{"formula": "triclinic RuP4(001) surface", "case": "d_slab = 11.6 Å", "xc": "DFT-LDA", "surface energy γ [J/m²]": 1.9}
{"formula": "α-quartz SiO2", "sg": "P3121", "case": "Ga on the Si site (GaSi), 1 of 9 replaced", "measured": "undoped SiO2 (P3121): band gap 8.6 eV (XPS valence edge plus core-level electron energy loss onset)", "xc": "DFT (PBE)", "calculated width of the largest electronic gap close to E_F [eV]": 5.108, "calculated occupied-unoccupied gap [eV]": 0.000}
{"formula": "rocksalt PbSe(001) surface", "case": "d_slab = 6.2 Å", "xc": "HSE06@PBE", "ionization energy [eV]": 4.8}
{"formula": "Mo3NbV2S12", "case": "freestanding sheet", "xc": "PET-OMAD-S (machine-learned potential)", "enthalpy of mixing from the two-dimensional end members MoVS4 and MoNbS4 of the same structure type [meV per atom]": 1.446}
{"formula": "AlCu(100) surface", "sg": "C2/m", "case": "d_slab = 4.3 Å", "xc": "DFT-LDA", "remark": "doubtful: it includes the strain energy of another functional's geometry", "surface energy γ [J/m²]": 1.2}
{"formula": "Si3CSn2(100) surface", "sg": "Imm2", "case": "d_slab = 11.2 Å", "xc": "DFT (PBE)", "remark": "doubtful: it includes the strain energy of another functional's geometry", "surface energy γ [J/m²]": 0.5}
{"formula": "WMoTe3S", "case": "freestanding sheet", "xc": "SevenNet-l3i5 (machine-learned potential)", "enthalpy of mixing from the two-dimensional end members WMoTe4 and WMoS4 of the same structure type [meV per atom]": 46.07}
{"formula": "NiAl", "case": "(110) film, about 12 Å thick", "xc": "DFT (PBE)", "a-axis lattice constant [angstrom]": 2.893, "length of lattice vector b [angstrom]": 4.091, "average nearest-neighbor distance [angstrom]": 2.474, "thickness between the outermost atoms [angstrom]": 10.39}
{"formula": "WMoAl10", "sg": "P312", "case": "Ga on the Al site (GaAl) (site 5 of 5), 1 of 30 replaced", "xc": "DFT (PBEsol)", "electronic DOS in a window of about ±0.4 eV centered on the Fermi energy [states/eV per atom]": 0.189}
{"formula": "SrZrO2", "sg": "R3m", "xc": "HSE06@PBE", "calculated direct band gap [eV]": 1.212}
{"formula": "RuCuAl2", "sg": "Cmme", "xc": "DFT (PBEsol)", "formation enthalpy [eV atom⁻¹]": -0.5}
{"formula": "Ag4Cu3Al", "sg": "Pmm2", "xc": "PET-OMAD-S (machine-learned potential)", "B_0 [GPa]": 125}
{"formula": "Pd", "case": "(10-10)-cut slab, roughly 9 Å in thickness, outermost Pd sites occupied by Ru", "xc": "DFT (PBEsol)", "electronic DOS in a window of about ±0.2 eV centered on the Fermi energy [states/eV per atom]": 1.863}
{"formula": "Ge2SnN4", "sg": "Cc", "xc": "GLLB-SC", "remark": "doubtful", "hole eff. mass (directional harmonic avg.) [m_0]": 1.649}
{"formula": "ilmenite ZnSnO3", "measured": "optical gap 3.7 eV (at an unstated temperature, by optical absorption)", "xc": "DFT (PBEsol)", "calculated E_g [eV]": 1.4}
{"formula": "Heusler MnFe2Al", "sg": "Fm-3m", "xc": "r2SCAN meta-GGA", "remark": "not the ground state", "electronic DOS in a window of about ±0.4 eV centered on the Fermi energy [states/eV per atom]": 0.977, "spin polarization near the Fermi level [%]": -45.16, "highest spin moment of any atom [μ_B]": 2.704}
{"formula": "Pt2GeSi", "sg": "P4mm", "case": "neutral Si-on-Ge antisite (SiGe), 32-atom supercell", "xc": "DFT (PBEsol)", "average outward displacement of the defect's nearest neighbors [angstrom]": -0.055, "largest host-atom relaxation distance [angstrom]": 0.061}
{"formula": "bulk Janus 3R-MoSSe", "measured": "MoSSe (P3m1): band gap 1.96 eV (film, 1 layer, 13 K, scanning tunnelling spectroscopy)", "xc": "LDA+SOC", "calculated E_g [eV]": 0.6}
{"formula": "Cu2ClI(010) surface", "sg": "Pmc21", "case": "d_slab = 14.0 Å", "xc": "PET-OMAD-S (machine-learned potential)", "surface energy γ [J/m²]": 0.0}
{"formula": "Ta2WCN2(010) surface", "sg": "Amm2", "case": "d_slab = 5.8 Å", "xc": "vdW-DF", "calculated E_g [eV]": 0.0}
{"formula": "HfNi4AsP", "sg": "Cmmm", "xc": "PET-OMat-S (machine-learned potential)", "B_0 [GPa]": 184}
{"formula": "face-centered cubic Rh(111) surface", "case": "d_slab = 4.4 Å", "xc": "rev-vdW-DF2", "surface energy γ [J/m²]": 2.4}
{"formula": "B20 AuBe", "case": "Ag on the Au site (AgAu), 1 of 16 replaced", "xc": "DFT (PBEsol)", "remark": "doubtful", "substitution energy [eV]": 0.5}
{"formula": "TlIn3S4", "sg": "I-42m", "xc": "DFT (PBEsol)", "remark": "doubtful: the cell and its end members may not have kept one structure", "energy of mixing ΔE_mix (reference states: TlS and InS, both in space group I4/mcm) [meV per atom]": 94.50}